DFT results

We ran GGA-PBEsol on AlO8ScTa2 (space group P2, no. 3) and found that its density is 7.178 g/cm³, its mean distance to the nearest neighbour is 1.929 Å, its lattice constant a is 4.655 Å, its lattice constant b is 5.586 Å, its lattice constant c is 4.998 Å and its β of the conventional cell is 90.06 °. We ran RPBE on Mn2Ta Laves phase and found that its volume is 13 Å³/atom. Experiment gives it a volume of 13.26 Å³/atom (diffraction). When cubic Laves phase HfNi2 is calculated with GGA-PBEsol, the formation energy is -0.5 eV/atom. We ran PET-MAD-S 1.6 (machine-learned potential) on C2WZr (space group Pmm2, no. 25) and found that its bulk modulus is 258 GPa. We ran GGA-PBE on Ge2MnMo (space group P21, no. 4) (+2% biaxial strain parallel to (001), zero out-of-plane strain) and found that its mean distance to the nearest neighbour is 2.524 Å, its shortest distance from Ge to its first shell of neighbours is 2.520 Å and its longest distance from Ge to its first shell of neighbours is 3.181 Å. When Ge2SnTiO6 (space group R3m) is calculated with GGA-PBEsol, the electron effective mass is 1.25 m_e. We ran PET-OMat-S (machine-learned potential) on As2Ga2InSb (space group I-4m2, no. 119) (sheared by +3.6% between the [110] and [001] axes) and found that its energy relative to the unstrained cell is 4.136 meV/atom and its shear stress is 1.337 GPa. When AgORb (space group P4/nmm, no. 129) is calculated with PBE+D3(BJ) (remark: doubtful), the hole mass (harmonic mean over directions) is 2.879 m_e. We ran LDA on Cu2S (space group I41/amd, no. 141) (biaxial ε∥ = +0.75%, (001) plane) and found that its computed band gap is 0.0 eV. Experimentally, unstrained Cu2S (P21/c) has a band gap of 1.2 eV (indirect). We ran PW91 on HfTaWC (space group P-6m2) and found that its density of states within about 0.2 eV of the Fermi level is 0.894 states/eV per atom. When LaYS3 (space group P3m1) (+0.5% uniaxial strain along [11-20]) is calculated with MACE-MPA-0+D3(BJ) (machine-learned potential) (remark: without LO-TO splitting), the highest zone-center phonon is 286 cm-1. We ran optB88-vdW on S3W (space group Pm-3m, no. 221) (biaxial ε∥ = +2.4%, (111) plane) (remark: without LO-TO splitting) and found that its highest zone-center phonon is 346 cm-1.